DFT results

[r2SCAN] cubic Ti6Ir7Al16 in Fm-3m, #225: net magnetic moment μ = 0.00 μB per atom
[r2SCAN] MnP-type iron arsenide: formation energy per atom = -0.10 eV per atom; vs lab value: formation enthalpy = -43.51 kJ/mol, or -0.2255 eV/atom (westerveldite, 298.15 K)
[r2SCAN] monoclinic Nb2NiSi2 in C2/m, #12: net magnetic moment μ = 0.00 μB per atom
[PBEsol] hexagonal Re2N in P63/mmc, #194, (0001) surface: specific surface energy = 1.37 J/m2
[r2SCAN] cubic Ca3MgO in Pm-3m, #221: ρ = 2.19 g/cm^3, energy relative to competing phases = 84 meV/atom, cohesive energy = 3.40 eV per atom, DOS at EF = 0.52 per eV per atom
[r2SCANh] NiWO4 in P2/c: formation energy per atom = -2.08 eV per atom; vs lab value: formation enthalpy = -1130 kJ/mol (298 K, Kubaschewski's thermochemical tables)
[r2SCAN+rVV10] monoclinic BaHCl3 in P21/c, #14: shear modulus G = 9 GPa, Young's modulus = 23 GPa
[r2SCAN+rVV10] tetragonal YCoC in P42/mmc, #131: mean atomic volume = 15.2 Å^3/atom
[r2SCAN] tetragonal ZrNiGe2 in P4/nmm, #129: mean atomic volume = 16.2 Å^3/atom
[r2SCAN] Y4Se3S in R-3m: ρ = 5.57 g/cm^3, energy relative to competing phases = 7 meV/atom, cohesive energy = 5.45 eV per atom, DOS at EF = 0.38 per eV per atom
[r2SCAN+U, scaled to measurement] trigonal MgZnSeS in P3m1, #156: r²SCAN+U emission energy Eem of Mn²⁺ = 2.34 eV
[r2SCAN+U] orthorhombic NaMgVO4 in Pnma, #62: shear modulus G = 43 GPa, Young's modulus = 112 GPa